Computed values

Q: What does DFT (PBEsol) give for manganocolumbite (MnNb2O6)?
A: The μ_spin(Mn) is 3.87 μB.

Q: What does revPBE give for ordered scheelite-type Bi3FeMo2O12?
A: The volume per atom is 15.0 Å³/atom.

Experiment gives LiI (Fm-3m) a C44 of 13.5 GPa (rock salt, single crystal).
Task: estimate the r²SCAN+D4 result for rock-salt LiI.
Answer: elastic stiffness c33 38.2 GPa, elastic stiffness c44 16.2 GPa and elastic stiffness c66 16.2 GPa

In the lab, NaBrO3 (P213) shows a C44 of 16.5 GPa (77 K, ultrasonic pulse superposition).
Task: estimate the AM05 result for NaBrO3 in P213.
Answer: elastic stiffness c33 45.3 GPa, elastic stiffness c44 14.3 GPa and elastic stiffness c66 14.3 GPa

Task: estimate the r²SCAN+D3 result for cubic BaZrO3 in Pm-3m.
Answer: bulk modulus B 167 GPa

Q: What does RPBE give for lacunar spinel GaMo4S8 in F-43m?
A: The μ_spin(Mo) is 0.16 μB.

Experimentally, AlO(OH) (Pmn21) has a volume of 7.05 Å³/atom (diffraction).
Task: estimate the LAK result for δ-AlO(OH) in Pmn21.
Answer: volume per atom 7.2 Å³/atom

Task: estimate the PBE+U result for scheelite-type CaMoO4.
Answer: NAC-corrected ω_max at Γ 884 cm-1

In experiments on ZnSnP2 (I-42d), the band gap is 1.45 eV (chalcopyrite).
Task: estimate the vdW-DF2 result for chalcopyrite ZnSnP2 in I-42d.
Answer: computed VBM–CBM gap 0.11 eV

In experiments on Ca2MgSi2O7 (P-421m), the refractive index is 1.633 (akermanite, single crystal, at 589 nm, single listed index) and the size of the birefringence is 0.006 (åkermanite).
Q: What does PBE+D3 give for tetragonal Ca2MgSi2O7 in P-421m (remark: of the electrons alone, at long wavelengths)?
A: The index of refraction is 1.71 and the Δn is 0.0111.

In experiments on ZrPd3 (P63/mmc), the formation enthalpy is -337.6 kJ/mol (powder, direct synthesis calorimetry).
Task: estimate the revPBE result for Ni3Ti-type ZrPd3.
Answer: formation enthalpy -0.81 eV atom⁻¹

Experimentally, PbCrO4 (P21/c) has a formation enthalpy of -930.9 kJ/mol (298.15 K).
Task: estimate the vdW-DF3-opt2 result for crocoite (PbCrO4).
Answer: formation enthalpy -1.82 eV atom⁻¹

As measured, Ca3Cr2Si3O12 (Ia-3d) has a C44 of 84 GPa (uvarovite, garnet, single crystal, 298 K).
Q: What does rev-vdW-DF2 give for Ca3Cr2Si3O12 garnet?
A: The elastic stiffness c33 is 291 GPa, the elastic stiffness c44 is 79.6 GPa and the elastic stiffness c66 is 79.6 GPa.

In experiments on Fe (Im-3m), the longitudinal speed of sound is 5.85 km/s (polycrystal, 293 K), the transverse speed of sound is 3200 m/s and the Debye temperature is 467 K (α, bcc).
Q: What does BLYP give for bcc Fe?
A: The longitudinal velocity of sound is 5.71 km s⁻¹, the transverse elastic wave velocity is 2.87 km s⁻¹ and the Debye characteristic temperature is 419 K.

When Ni2ZrSn (Fm-3m) is measured, the Debye temperature is 318 K (Heusler).
Task: estimate the BEEF-vdW result for Heusler Ni2ZrSn.
Answer: longitudinal velocity of sound 4.92 km s⁻¹, transverse elastic wave velocity 2.36 km s⁻¹ and Debye characteristic temperature 309 K

Measurements on NiAl (Pm-3m) find a formation enthalpy of -120 kJ/mol (B2).
Task: estimate the OFR2 result for B2 NiAl in Pm-3m.
Answer: formation enthalpy -0.65 eV atom⁻¹